| Crystal | Space group | Case | Functional | Remark | Computed VBM–CBM gap [eV] | lab value |
|---|---|---|---|---|---|---|
| orthorhombic tin(II) sulfide | Pnma, no. 62 | (010) surface plane, 8.0 Å film | HSE06@PBE | - | 1.67 | bulk SnS (orthorhombic, Pnma): band gap = 1.08 eV (single crystal, 300 K, indirect, optical absorption) |
| SnSi2 | Imm2 | (010) surface, 12.3 Å film, hydrogen-capped | HSE06@PBE | - | 1.16 | - |
| beta-Si3N4 | P63/m | (0001) surface, 7.3 Å film | LDA | - | 1.89 | bulk Si3N4 (amorphous): band gap = 5.0 eV (stoichiometric) |
| orthorhombic Ni2GeSi | Pmc2_1, no. 26 | (010) surface plane, 11.5 Å film | r2SCAN | - | 0.00 | - |
| monoclinic GaAlIn4As6 | Cm, no. 8 | (010) surface plane, 6.3 Å film | PBEsol | - | 0.37 | - |
| orthorhombic TlAsCl4 | Cmmm, no. 65 | - | r2SCAN | - | 1.21 | - |
| α-magnesium hydride | - | (001) surface plane, 9.0 Å film | PBEsol+D3(BJ) | - | 3.27 | - |
| orthorhombic MoWSe4 | Pmma, no. 51 | isolated sheet, 2 layers | HSE06@PBE | - | 1.65 | Mo0.5W0.5Se2 (monolayer, P63/mmc): optical gap = 1.65 eV (monolayer, 12 K, photoluminescence) |
| orthorhombic Al5PAs4 | Imm2, no. 44 | (100) surface plane, 4.0 Å film | HSE06+D3(BJ) | - | 2.70 | - |
| rhombohedral NiFe2CrTi4 | R3m, no. 160 | (11-20) surface plane, 10.6 Å film | PBE | doubtful | 0.00 | - |
| alpha-quartz silicon dioxide | P3_121, no. 152 | - | HSE06 | - | 7.53 | band gap = 8.9 eV (hexagonal, direct) |
| 2H-silicon carbide | P6_3mc, no. 186 | - | r2SCAN | - | 2.65 | band gap = 3.2 eV (2H) |